{"compound": "BiSb3Te3S3", "space_group": "Cm", "method": "r²SCAN+rVV10", "computed minimum vertical gap between the valence and conduction bands [eV]": 0.33, "computed energy gap including spin-orbit interaction [eV]": 0.10}
{"compound": "CePaTi2O8", "space_group": "I-4", "method": "HSE06 hybrid DFT", "computed minimum vertical gap between the valence and conduction bands [eV]": 1.73}
{"compound": "ZnTiMo(PO4)3", "space_group": "R3c", "method": "r²SCAN+U", "computed minimum vertical gap between the valence and conduction bands [eV]": 1.39}
{"compound": "alpha-Cs3Sb2Cl9", "space_group": "P-3m1", "method": "HSE06 hybrid DFT", "computed minimum vertical gap between the valence and conduction bands [eV]": 2.99, "computed energy gap including spin-orbit interaction [eV]": 2.63, "computed lowest direct bandgap including spin-orbit interaction [eV]": 2.80, "measured": "optical gap 2.96 eV (powder, absorption edge); Cs3Sb2Cl9 (orthorhombic beta phase, Pnma): optical gap 2.98 eV (UV-vis diffuse reflectance)"}
{"compound": "CsNp(SO4)2", "space_group": "P21/c", "method": "HSE06 hybrid DFT", "computed minimum vertical gap between the valence and conduction bands [eV]": 4.10}
{"compound": "Na3Tl3VCl8", "space_group": "R-3m", "method": "HSE06 hybrid DFT", "computed minimum vertical gap between the valence and conduction bands [eV]": 2.61, "computed energy gap including spin-orbit interaction [eV]": 2.37}
{"compound": "KNaCe2Se4", "space_group": "P2/m", "method": "HSE06 hybrid DFT", "computed minimum vertical gap between the valence and conduction bands [eV]": 2.99}
{"compound": "C42H24N4", "space_group": "P-1", "method": "r²SCAN+rVV10", "computed minimum vertical gap between the valence and conduction bands [eV]": 0.61}
{"compound": "GdIBr", "space_group": "Pm", "method": "HSE06 hybrid DFT", "computed minimum vertical gap between the valence and conduction bands [eV]": 1.12, "computed energy gap including spin-orbit interaction [eV]": 1.10}
{"compound": "CaAg2SiSe4", "space_group": "I222", "method": "HSE06 hybrid DFT", "computed minimum vertical gap between the valence and conduction bands [eV]": 1.31, "computed energy gap including spin-orbit interaction [eV]": 0.80}
{"compound": "Sr3In2As4", "space_group": "Pnnm", "method": "HSE06 hybrid DFT", "computed minimum vertical gap between the valence and conduction bands [eV]": 0.80, "computed energy gap including spin-orbit interaction [eV]": 0.72}
{"compound": "K2MgP2S6", "space_group": "P21/c", "method": "r²SCAN+rVV10", "computed minimum vertical gap between the valence and conduction bands [eV]": 3.55}
{"compound": "OsOCl3", "space_group": "P42/mnm", "method": "HSE06 hybrid DFT", "computed minimum vertical gap between the valence and conduction bands [eV]": 1.35}
{"compound": "CsGdCoO3", "space_group": "Cmcm", "method": "HSE06 hybrid DFT", "computed minimum vertical gap between the valence and conduction bands [eV]": 2.54}
{"compound": "Rb2Be(SO4)2·2H2O", "space_group": "P21/c", "method": "HSE06 hybrid DFT", "computed minimum vertical gap between the valence and conduction bands [eV]": 6.99, "computed energy gap including spin-orbit interaction [eV]": 6.99}
{"compound": "LiTl3Pu2S6", "space_group": "C2/m", "method": "HSE06 hybrid DFT", "computed minimum vertical gap between the valence and conduction bands [eV]": 1.31}
{"compound": "CaCuF5", "space_group": "C2/c", "method": "HSE06 hybrid DFT", "computed minimum vertical gap between the valence and conduction bands [eV]": 3.58}
{"compound": "CsTbCdTe3", "space_group": "Cmcm", "method": "HSE06 hybrid DFT", "remark": "4f levels left out", "computed minimum vertical gap between the valence and conduction bands [eV]": 2.25, "computed energy gap including spin-orbit interaction [eV]": 1.93, "computed lowest direct bandgap including spin-orbit interaction [eV]": 2.00}
{"compound": "BaRuO5", "space_group": "R-3c", "method": "HSE06 hybrid DFT", "computed minimum vertical gap between the valence and conduction bands [eV]": 2.20, "computed energy gap including spin-orbit interaction [eV]": 2.07}
{"compound": "TlAgBeF4", "space_group": "P21/m", "method": "HSE06 hybrid DFT", "computed minimum vertical gap between the valence and conduction bands [eV]": 4.36, "computed energy gap including spin-orbit interaction [eV]": 4.20, "computed lowest direct bandgap including spin-orbit interaction [eV]": 4.29}
{"compound": "Sr2CoRuO6", "space_group": "C2/m", "method": "HSE06 hybrid DFT", "computed minimum vertical gap between the valence and conduction bands [eV]": 2.17}
{"compound": "LiAuC2", "space_group": "P-6m2", "method": "r2SCAN meta-GGA", "computed minimum vertical gap between the valence and conduction bands [eV]": 1.79, "computed energy gap including spin-orbit interaction [eV]": 1.28}
{"compound": "BaV6S8", "space_group": "R-3", "method": "HSE06 hybrid DFT", "computed minimum vertical gap between the valence and conduction bands [eV]": 0.84}
{"compound": "FeInGaF6", "space_group": "C2", "method": "HSE06 hybrid DFT", "computed minimum vertical gap between the valence and conduction bands [eV]": 3.84}
{"compound": "Sr2CuRhO5", "space_group": "Cmc21", "method": "HSE06 hybrid DFT", "computed minimum vertical gap between the valence and conduction bands [eV]": 1.46}
{"compound": "K2HgUI6", "space_group": "R3", "method": "HSE06 hybrid DFT", "computed minimum vertical gap between the valence and conduction bands [eV]": 1.98}
{"compound": "CsCuHfSe2S", "space_group": "Cmcm", "method": "HSE06 hybrid DFT", "computed minimum vertical gap between the valence and conduction bands [eV]": 1.35, "computed energy gap including spin-orbit interaction [eV]": 1.32, "computed lowest direct bandgap including spin-orbit interaction [eV]": 1.32}
{"compound": "Ba4ZrOs3O12", "space_group": "R-3m", "method": "HSE06 hybrid DFT", "computed minimum vertical gap between the valence and conduction bands [eV]": 1.36}
{"compound": "Sr2CoScO6", "space_group": "C2/m", "method": "HSE06 hybrid DFT", "computed minimum vertical gap between the valence and conduction bands [eV]": 0.85}
{"compound": "Ba3CdTa2O9", "space_group": "P-3m1", "method": "HSE06 hybrid DFT", "computed minimum vertical gap between the valence and conduction bands [eV]": 5.28, "computed energy gap including spin-orbit interaction [eV]": 4.99, "computed lowest direct bandgap including spin-orbit interaction [eV]": 5.12}
{"compound": "C12H8O2", "space_group": "P21/c", "method": "HSE06 hybrid DFT", "computed minimum vertical gap between the valence and conduction bands [eV]": 1.71, "computed energy gap including spin-orbit interaction [eV]": 1.55}
{"compound": "CaBeZr2N4", "space_group": "Cmcm", "method": "HSE06 hybrid DFT", "computed minimum vertical gap between the valence and conduction bands [eV]": 1.67, "computed energy gap including spin-orbit interaction [eV]": 1.40}